DFT results

Task: estimate the HSE06@PBE result for the (100) surface of Zn5SeTe4 [I-4] (9.5 Å film).
Answer: valence band maximum below the vacuum level 5.75 eV

Task: estimate the LDA result for the (110) surface plane of tetragonal ordered Sc$_{0.6}$In$_{0.4}$N [#139] (4.5 Å thick).
Answer: valence band maximum below the vacuum level 4.43 eV

Task: estimate the LDA result for the (010) surface plane of monoclinic ordered Cd$_{0.5}$Zn$_{0.5}$Se [#8] (4.1 Å thick).
Answer: valence band maximum below the vacuum level 6.11 eV

Q: What does HSE06@PBE give for an isolated sheet of rhombohedral BiS$_3$Sb [#160] (layer count 1) (remark: doubtful)?
A: The valence band maximum below the vacuum level is 6.48 eV.

Q: What does PBE give for the (100) surface plane of perovskite LaLuO$_3$ (11.8 Å thick)?
A: The valence band maximum below the vacuum level is 5.18 eV.

Q: What does r2SCAN+rVV10 give for an isolated sheet of triclinic F$_{12}$MnSb$_2$ [#2] (layer count 1)?
A: The valence band maximum below the vacuum level is 8.39 eV.

Task: estimate the PBE result for the (0001) surface plane of alpha-Ga$_2$O$_3$ [#167] (4.5 Å thick).
Answer: valence band maximum below the vacuum level 6.18 eV

Q: What does SCAN give for the (010) surface of Ga2AlPAs2 [Imm2] (8.0 Å film)?
A: The valence band maximum below the vacuum level is 5.38 eV.

Q: What does PBE give for the (11$\bar{2}$0) surface plane of rhombohedral ordered In$_{0.5}$Al$_{0.5}$P$_{0.5}$As$_{0.5}$ [#160] (16.3 Å thick)?
A: The valence band maximum below the vacuum level is 4.98 eV.

Q: What does r²SCAN give for a sheet of O1-NiO2 [P-3m1] (2 layers)?
A: The valence band maximum below the vacuum level is 8.62 eV.

Task: estimate the optB88-vdW result for the (100) surface plane of anatase O$_2$Ti [#141] (3.8 Å thick).
Answer: valence band maximum below the vacuum level 7.73 eV
When O2Ti (anatase, I41/amd) is measured, the ionisation energy is 7.3 eV (valence band maximum relative to vacuum).

Task: estimate the PBEsol+D3(BJ) result for the (010) surface plane of orthorhombic ordered Ge$_{0.5}$Si$_{0.5}$O$_2$ [#65] (12.4 Å thick).
Answer: valence band maximum below the vacuum level 7.85 eV

Task: estimate the r²SCAN result for the (100) surface of SmOCl [P4/nmm] (3.9 Å film).
Answer: valence band maximum below the vacuum level 6.52 eV

Q: What does LDA give for an isolated sheet of rhombohedral ordered In$_{0.5}$Ga$_{0.5}$S [#160] (layer count 1) (remark: doubtful)?
A: The valence band maximum below the vacuum level is 6.67 eV.

Q: What does PBEsol give for the (100) surface plane of α-cristobalite GeO$_2$ [#92] (7.4 Å thick)?
A: The valence band maximum below the vacuum level is 7.54 eV.

Q: What does r2SCAN+rVV10 give for an isolated sheet of rhombohedral Bi$_2$MnTe$_4$ [#166] (2L) (remark: not the ground state)?
A: The valence band maximum below the vacuum level is 4.75 eV.

Q: What does r²SCAN give for the (11$\bar{2}$0) surface plane of trigonal GeSeSn$_2$Te$_2$ [#156] (6.4 Å thick)?
A: The valence band maximum below the vacuum level is 4.87 eV.

Q: What does PBE give for the (001) surface plane of rock-salt BrNa [#225] (6.0 Å thick)?
A: The valence band maximum below the vacuum level is 6.54 eV.

Q: What does PBE give for an isolated sheet of Bi$_3$SbTe$_6$?
A: The valence band maximum below the vacuum level is 5.17 eV.

Task: estimate the TPSS result for the (010) surface of Cd3S2Se [Imm2] (12.6 Å film).
Answer: valence band maximum below the vacuum level 5.79 eV

Q: What does PBE give for the (100) surface plane of alpha-PbO2-type O$_2$Sn [#60] (4.8 Å thick)?
A: The valence band maximum below the vacuum level is 7.86 eV.
In experiments on O2Sn (rutile, P42/mnm), the ionisation energy is 8.5 eV.

Task: estimate the HSE06@PBE result for a (0001) surface slab of MgO (roughly 11 angstroms thick).
Answer: valence band maximum below the vacuum level 6.86 eV

Q: What does revPBE give for an isolated sheet of α-GeS (2L)?
A: The valence band maximum below the vacuum level is 4.82 eV.
When GeS (orthorhombic layered, Pnma) is measured, the ionisation energy is 5.74 eV (XPS).

Q: What does PBE give for an isolated sheet of orthorhombic ordered W$_{0.5}$Mo$_{0.5}$O$_3$ [#31] (2L)?
A: The valence band maximum below the vacuum level is 8.13 eV.

Task: estimate the LDA result for the (010) surface plane of monoclinic BiLi$_2$S$_4$Sc [#12] (5.7 Å thick).
Answer: valence band maximum below the vacuum level 4.95 eV

Task: estimate the HSEsol result for the (010) surface plane of orthorhombic O$_4$SiTi [#31] (9.0 Å thick).
Answer: valence band maximum below the vacuum level 8.85 eV

Task: estimate the PBE0@PBE result for the (11$\bar{2}$0) surface plane of rhombohedral Cl$_4$LaRb [#166] (5.1 Å thick).
Answer: valence band maximum below the vacuum level 8.43 eV

Task: estimate the r²SCAN result for the (100) surface plane of orthorhombic Pb$_2$Se$_3$Sn [#71] (4.3 Å thick).
Answer: valence band maximum below the vacuum level 4.91 eV

Task: estimate the MS2 result for the (100) surface plane of tetragonal ordered Sn$_{0.5}$Ge$_{0.5}$O$_2$ [#113] (9.3 Å thick).
Answer: valence band maximum below the vacuum level 8.25 eV

Q: What does PBE+SOC give for the (001) surface plane of NaCl-type AsLa (9.3 Å thick)?
A: The valence band maximum below the vacuum level is 3.72 eV.

Task: estimate the revTPSS result for a (10-10) film of CdTe (about 12 Å thick, with S for the outermost Te).
Answer: valence band maximum below the vacuum level 5.52 eV

Q: What does PBEsol give for the (001) surface plane of monoclinic O$_4$WZn (5.0 Å thick)?
A: The valence band maximum below the vacuum level is 7.92 eV.